Computed values

- Z-phase TaCrN (P4/nmm): DFT-LDA DOS near E_F (about ±0.2 eV) 0.363 states/eV per atom
- Ca2La2CuAgO8 (Amm2): r2SCAN meta-GGA mean atomic volume 13.3 Å^3/atom
- FePdS2 (P-6m2), at 4 GPa: HSE06 hybrid DFT total magnetic moment per atom 0.72 Bohr magnetons per atom
- N (R-3c): HSE06+D3 (remark: doubtful: two programs disagree under rev-vdW-DF2) mean atomic volume 21.0 Å^3/atom
- Mg3Pd4Hg2 (P-3m1): vdW-DF-cx (remark: doubtful: it includes the strain energy of another functional's geometry) formation enthalpy -0.46 eV/atom
- Cu2ZnGeTe3Se (P1), P1-type order, 42% pairs of dissimilar atoms: DFT (PBEsol) mean atomic volume 25.3 Å^3/atom
- Ba2PdNiSb2 (P-6m2): GAM DOS near E_F (about ±0.2 eV) 0.857 states/eV per atom, DOS spin polarization near E_F -29.12 %, largest local spin magnetic moment μ_spin 0.314 μ_B
- RbIF (I4/mmm): DFT (PBEsol) compression modulus 20 GPa
- PdInSn4 (P4/mmm): DFT-LDA mean atomic volume 25.3 Å^3/atom
- HfSeBr2 (R3m): DFT (PBEsol) (remark: doubtful: it relaxed to a cell whose proportions differ from the given one's by over 8%) compression modulus 19 GPa
- La2SnBr2 (R-3m): LDA+SOC (remark: doubtful: the gap is so narrow that the bands may be crossed or inverted) calculated minimum direct energy gap 0.354 eV
- C49 ZrSi2, -1% equibiaxial strain in (010): DFT (PBEsol) mean atomic volume 16.1 Å^3/atom [measured: unstrained ZrSi2 (Cmcm): volume 16.79 Å³/atom (diffraction)]
- Ba2SnTe3 (C2/c), +0.75% biaxial strain in the (001) plane: MACE-MPA-0 (machine-learned potential) mean atomic volume 41.8 Å^3/atom
- AuNi2VS4 (P-42m): N12 total magnetic moment per atom 0.17 Bohr magnetons per atom
- TiMnFe4 (F-43m): vdW-DF2 (remark: doubtful) formation enthalpy -0.12 eV/atom
- HfS2 (R-3m): rVV10 mean atomic volume 24.7 Å^3/atom
- C18H4F4N4S4 (P-1), at 1 GPa: HSE06+D3 maximum first-shell bond length around hydrogen 1.082 Å, relative volume variation -7.006 %
- Ti2V3Mo (R-3m): HSE06 hybrid DFT compression modulus 183 GPa
- Cs2UO4 (I4/mmm): r2SCAN+D3(BJ) (remark: without LO-TO splitting) highest optical phonon frequency at Γ 670 cm⁻¹
- YSeH (P-6m2): r2SCAN meta-GGA formation enthalpy -1.67 eV/atom
- MgLi2SiSe4 (I-42m): r2SCAN meta-GGA formation enthalpy -1.14 eV/atom
- ZrRuCoGa (F-43m): vdW-DF2 DOS near E_F (about ±0.2 eV) 0.147 states/eV per atom
- Pb3ZnSTe3 (R3m): EV93 calculated energy band gap 1.14 eV
- C4H6I2N2Zn (Cmcm), under an applied pressure of 8 GPa: HSE06+D3 calculated minimum direct energy gap 4.123 eV